First-principles data

Task: estimate the HSE06+BSE result for CaZrGeO5 (C2/c) (+1.6% biaxial strain in the (001) plane, other dimensions held).
Answer: RI at 589 nm (incl. excitons) 2.005

Q: What does vdW-DF3-opt1 give for BePbS<sub>2</sub> (Pmc2<sub>1</sub>, no. 26)?
A: The cell volume per atom is 22 Å^3/atom.

Q: What does r2SCAN give for Mo<sub>4</sub>CoSi (I422, no. 97)?
A: The cell volume per atom is 14 Å^3/atom.

Task: estimate the PBEsol result for Nb2Mo3 (I4/mmm).
Answer: lowest zone-centre optic mode frequency (negative when imaginary) 113.0 1/cm, e-ph resistivity at 300 K (I ∥ ab) 4.672 uOhm cm, phonon-limited electrical resistivity ρ<sub>c</sub> at 300 K 5.630 uOhm cm, electron-phonon coupling constant λ 0.261 and mean free path of electrons at 300 K 17.30 nm
Measurements on Nb0.4Mo0.6 (alloy, bcc, Im-3m) find an electron–phonon coupling constant of 0.31 (by McMillan's formula).

Task: estimate the r2SCAN result for wurtzite BAs (P6<sub>3</sub>mc, no. 186) (under 12 GPa pressure).
Answer: lowest zone-centre optic mode frequency (negative when imaginary) 136.4 1/cm, orientation-averaged phonon thermal conductivity at 300 K 1187 W/m·K, lattice thermal conductivity perpendicular to the c axis at 300 K 1265 W/m·K, κ<sub>L</sub> along the c axis at 300 K 1030 W/m·K and lattice thermal conductivity (κ<sub>xx</sub> + κ<sub>yy</sub> + κ<sub>zz</sub>)/3 at 300 K with one isotope per element 1366 W/m·K
Experiment gives BAs (F-43m) at ambient pressure a thermal conductivity of 1200 W/(m K) (300 K). Experiment gives BAs (cubic, F-43m) at ambient pressure a thermal conductivity of 1300 W/(m K).

Task: estimate the LDA result for fluorite-type PtIn<sub>2</sub>.
Answer: formation energy per atom -0.5 eV atom⁻¹

Q: What does r2SCAN give for Hg6SSe5 (P3m1)?
A: The formation energy per atom is -0.2 eV atom⁻¹.

Q: What does PBEsol give for ScMoN<sub>3</sub> (Cmcm, no. 63)?
A: The calculated VBM–CBM gap is 0.3 eV.